DFT results

Q: What does PET-OMat-S (machine-learned potential) give for Mg₆SeSTe₄ [#8]?
A: The bulk elastic modulus is 51 GPa.

Q: What does PET-OMat-S (machine-learned potential) give for Fe₃Mn₂ [#69]?
A: The bulk elastic modulus is 182 GPa.
As measured, Fe3Mn2 (alloy, Fm-3m) has a bulk modulus of 123 GPa (293 K, ultrasonic pulse-echo overlap).

Task: estimate the PBEsol result for ordered MgTe₀.₁₂₅S₀.₃₇₅Se₀.₅ [#166].
Answer: bulk elastic modulus 66 GPa

Q: What does EAM (force field) give for Ag₃Cu [#221]?
A: The bulk elastic modulus is 119 GPa.

Task: estimate the GFN1-xTB (tight binding) result for Ru3IrO8 [Pmmm].
Answer: bulk elastic modulus 171 GPa

Q: What does PBEsol give for Mg4Se3Te [Cm]?
A: The bulk elastic modulus is 45 GPa.

Task: estimate the PET-OMAD-S (machine-learned potential) result for Mg3La [Fm-3m].
Answer: bulk elastic modulus 35 GPa

Q: What does optB88-vdW give for Ag [Fm-3m]?
A: The bulk elastic modulus is 91 GPa.
In experiments on Ag (Fm-3m), the bulk modulus is 105 GPa.

Q: What does PBE give for body-centered tetragonal indium?
A: The bulk elastic modulus is 35 GPa.
In experiments on it, the bulk modulus is 41.1 GPa (tetragonal, 298 K).

Q: What does PET-OMAD-S (machine-learned potential) give for ordered Sn₀.₂Ge₀.₁Si₀.₇ [#8]?
A: The bulk elastic modulus is 72 GPa.

Q: What does PBE give for RuTaN [#129]?
A: The bulk elastic modulus is 293 GPa.

Q: What does MACE-MPA-0+D3(BJ) (machine-learned potential) give for ordered Hf₀.₅Zr₀.₃₇₅Ti₀.₁₂₅S₂ [#164]?
A: The bulk elastic modulus is 44 GPa.

Task: estimate the PBEsol result for B6P4SbAs [C222].
Answer: bulk elastic modulus 151 GPa

Task: estimate the PET-OMat-S (machine-learned potential) result for MnCoS2 [P-3m1].
Answer: bulk elastic modulus 57 GPa

Q: What does LDA give for ordered CdSe₀.₇₅S₀.₂₅ [#215]?
A: The bulk elastic modulus is 58 GPa.

Q: What does PET-OMat-S (machine-learned potential) give for K5NaMnCl8 [Immm]?
A: The bulk elastic modulus is 16 GPa.

Task: estimate the PET-OMat-S (machine-learned potential) result for CoNiFe14N4 [I4/mmm].
Answer: bulk elastic modulus 140 GPa

Q: What does MACE-MPA-0 (machine-learned potential) give for NbCo2Al [P4/mmm]?
A: The bulk elastic modulus is 202 GPa.

Q: What does LDA give for ordered AlP₀.₈As₀.₂ [#160]?
A: The bulk elastic modulus is 87 GPa.

Task: estimate the SevenNet-0 (machine-learned potential) result for ZnO [F-43m].
Answer: bulk elastic modulus 129 GPa
When ZnO (wurtzite, P63mc) is measured, the bulk modulus is 139.4 GPa.

Q: What does LDA give for Sc [Fm-3m]?
A: The bulk elastic modulus is 59 GPa.
In experiments on Sc (hcp, P63/mmc), the bulk modulus is 54.6 GPa.

Task: estimate the SevenNet-0+D3(BJ) (machine-learned potential) result for ordered Sn₀.₂₅Ge₀.₂₅Si₀.₅O₂ [#5].
Answer: bulk elastic modulus 16 GPa

Task: estimate the MACE-MPA-0 (machine-learned potential) result for In₂SiGeO₇ [#8].
Answer: bulk elastic modulus 129 GPa

Task: estimate the MACE-MPA-0 (machine-learned potential) result for ordered In₂.₅Ga₀.₅As₂N [#1].
Answer: bulk elastic modulus 68 GPa